tetragonal WB by PET-OMAD-S (machine-learned potential) => second-order elastic constant C44 200.5 GPa, polycrystalline Poisson's ratio ν (Hill average) 0.258, polycrystalline longitudinal sound velocity 5.932 km s⁻¹, shear sound speed (polycrystalline) 3.386 km s⁻¹, ΘD (elastic) 515.1 K [lab value: Debye temperature = 391 K (calorimetric, low-temperature specific heat)]
Hf (P6/mmm) by PET-OMat-S (machine-learned potential) => second-order elastic constant C44 41.05 GPa, polycrystalline Poisson's ratio ν (Hill average) 0.271, polycrystalline longitudinal sound velocity 3.525 km s⁻¹, shear sound speed (polycrystalline) 1.975 km s⁻¹, ΘD (elastic) 232.7 K [lab value: Hf (P63/mmc): longitudinal speed of sound = 3840 m/s (polycrystal); Hf (hcp, P63/mmc): Poisson's ratio = 0.289, transverse speed of sound = 2000 m/s; Hf (phase not stated): Debye temperature = 252 K (low temperature limit)]
alpha-MoB by PET-OMAD-S (machine-learned potential) => second-order elastic constant C44 184.4 GPa, polycrystalline Poisson's ratio ν (Hill average) 0.243, polycrystalline longitudinal sound velocity 7.696 km s⁻¹, shear sound speed (polycrystalline) 4.484 km s⁻¹, ΘD (elastic) 683.6 K [lab value: MoB (phase not stated): Debye temperature = 553 K (calorimetric, low-temperature specific heat)]
fcc Ca (Fm-3m) by DFT-PBEsol => second-order elastic constant C44 13.64 GPa, polycrystalline Poisson's ratio ν (Hill average) 0.306, polycrystalline longitudinal sound velocity 4.180 km s⁻¹, shear sound speed (polycrystalline) 2.210 km s⁻¹, ΘD (elastic) 214.0 K [lab value: C44 = 16.3 GPa (inelastic neutron scattering), Poisson's ratio = 0.31 (polycrystal, 295 K), longitudinal speed of sound = 4180 m/s (α (Cu type, fcc)), transverse speed of sound = 2210 m/s (α (Cu type, fcc)), Debye temperature = 220 K (calorimetric)]